Q: What does r2SCAN meta-GGA give for V_Se⁰ (next to 3 Cr) in rhombohedral Cr3GaTiSe8 (#160) (supercell size: 26 atoms)?
A: The calculated widest gap near the Fermi level is 0.266 eV and the calculated gap between filled and empty levels is 0.000 eV.

Task: estimate the GW (G0W0@r²SCAN) result for hexagonal Ba7F12Cl2 (#174).
Answer: calculated widest gap near the Fermi level 9.131 eV and calculated gap between filled and empty levels 9.131 eV

Q: What does vdW-DF2 give for Au_Hg in tetragonal Ag2HgI4 (silver mercuric iodide) (#111) (on 1 of 4 sublattice sites)?
A: The calculated widest gap near the Fermi level is 0.797 eV and the calculated gap between filled and empty levels is 0.000 eV.
Experiment gives Ag2HgI4 (I-4) a band gap of 2.45 eV (nanostructure, diffuse reflectance).

Task: estimate the HSE06 hybrid DFT result for Ga_Al⁰ (site 2 of 5) in monoclinic GaAl5As3Sb3 (#8) (supercell size: 24 atoms).
Answer: calculated widest gap near the Fermi level 1.253 eV and calculated gap between filled and empty levels 1.253 eV

Task: estimate the HSE06 hybrid DFT result for As substituting for Sb in Ti2FePtSb2 (Fdd2) (1 in 8).
Answer: calculated widest gap near the Fermi level 1.554 eV and calculated gap between filled and empty levels 1.554 eV

Task: estimate the r²SCAN+rVV10 result for Mn substituting for W in Ba2WO5 (Pnma) (1 in 4).
Answer: calculated widest gap near the Fermi level 0.599 eV and calculated gap between filled and empty levels 0.149 eV
As measured, undoped Ba2WO5 (Pnma) has a band gap of 3.9 eV (powder, UV-vis diffuse reflectance).

Task: estimate the HSE06 hybrid DFT result for In substituting for Zn (next to 4 Te) in Zn5STe4 (Cm) (1 in 25).
Answer: calculated widest gap near the Fermi level 1.763 eV and calculated gap between filled and empty levels 0.000 eV

Task: estimate the HSE06 hybrid DFT result for Ni_Zn (site 1 of 2) in monoclinic MgCd3Zn2O6 (#8) (on 1 of 4 sublattice sites).
Answer: calculated widest gap near the Fermi level 1.402 eV, calculated gap between filled and empty levels 1.402 eV, net spin moment of the cell 2 μB and largest spin moment on one atom 1.707 μB

Q: What does revPBE0 give for monoclinic K2H2MnOF5 (#11) (remark: not the ground state; doubtful)?
A: The calculated widest gap near the Fermi level is 4.066 eV.

Task: estimate the r²SCAN+D3(BJ) result for trigonal Ga15Al9Se12PS11 (#157).
Answer: calculated widest gap near the Fermi level 0.674 eV and calculated gap between filled and empty levels 0.000 eV

Q: What does DD-r²SCANH give for Ge_Sb (site 2 of 2) in monoclinic RbKSb2S4 (#5) (on 1 of 8 sublattice sites)?
A: The calculated widest gap near the Fermi level is 2.137 eV, the calculated gap between filled and empty levels is 2.137 eV, the net spin moment of the cell is 1 μB and the largest spin moment on one atom is 0.241 μB.

Q: What does r²SCAN+D3(BJ) give for Na_i⁰ in trigonal Na6OTe2 (#164) (supercell size: 27 atoms)?
A: The calculated widest gap near the Fermi level is 1.830 eV and the calculated gap between filled and empty levels is 0.000 eV.

Q: What does HSE06 hybrid DFT give for trigonal Ga4Al2As3Sb3 (#156)?
A: The calculated widest gap near the Fermi level is 0.366 eV and the calculated gap between filled and empty levels is 0.366 eV.

Task: estimate the HLE16 result for V_S⁰ (next to 3 Cd and 1 Zn) in trigonal CdZn3S2Te2 (#156) (supercell size: 32 atoms).
Answer: calculated widest gap near the Fermi level 1.267 eV and calculated gap between filled and empty levels 1.267 eV

Q: What does sX-LDA give for ferroelectric lithium metaniobate?
A: The calculated widest gap near the Fermi level is 4.896 eV and the calculated gap between filled and empty levels is 4.896 eV.
Experimentally, it has a band gap of 4.0 eV (trigonal).

Q: What does HISS give for Ag2Cr3TaS8 (P2/m) (remark: not the ground state)?
A: The calculated widest gap near the Fermi level is 1.461 eV, the calculated gap between filled and empty levels is 1.461 eV and the largest spin moment on one atom is 2.997 μB.

Task: estimate the HSE06 hybrid DFT result for Cu_Ag in tetragonal LaAgMo2O8 (silver lanthanum double molybdate) (#82) (on 1 of 4 sublattice sites).
Answer: calculated widest gap near the Fermi level 2.461 eV and calculated gap between filled and empty levels 2.461 eV

Task: estimate the vdW-DF2 result for Ir_V in cubic zirconium pyrovanadate (#205) (on 1 of 8 sublattice sites).
Answer: calculated widest gap near the Fermi level 0.864 eV and calculated gap between filled and empty levels 0.589 eV
Measurements on undoped ZrV2O7 (Pa-3) find an optical gap of 2.05 eV (ceramic, 298 K, UV-vis absorption).

Task: estimate the HSE06 hybrid DFT result for a neutral Cd interstitial in Cs2CaCd2Te4 (C2/m) (36-atom cell).
Answer: calculated widest gap near the Fermi level 1.543 eV and calculated gap between filled and empty levels 1.543 eV

Q: What does HSE06 hybrid DFT give for W_V (site 2 of 8) in monoclinic V2IrCoGe2 (#6) (on 1 of 16 sublattice sites)?
A: The calculated widest gap near the Fermi level is 1.261 eV and the calculated gap between filled and empty levels is 0.000 eV.

Q: What does r2SCAN meta-GGA give for NaMg15C24 (Cm) (remark: doubtful: the moment doesn't fit the electron count, so bands are partly filled on this k-mesh)?
A: The calculated widest gap near the Fermi level is 1.698 eV and the calculated gap between filled and empty levels is 0.000 eV.

Task: estimate the HSE06 hybrid DFT result for tetragonal LiVN2 (#122).
Answer: calculated widest gap near the Fermi level 2.269 eV and calculated gap between filled and empty levels 2.269 eV

Task: estimate the HSE06 hybrid DFT result for Fe_Sn in cubic barium metastannate (on 1 of 8 sublattice sites).
Answer: calculated widest gap near the Fermi level 1.863 eV, calculated gap between filled and empty levels 0.000 eV, net spin moment of the cell 4 μB and largest spin moment on one atom 3.849 μB
When undoped BaSnO3 (perovskite, Pm-3m) is measured, the band gap is 3.1 eV.

Q: What does r²SCAN+D3(BJ)+SOC give for monoclinic Cd3HgZn4S8 (#6)?
A: The calculated widest gap near the Fermi level is 1.471 eV and the calculated gap between filled and empty levels is 1.471 eV.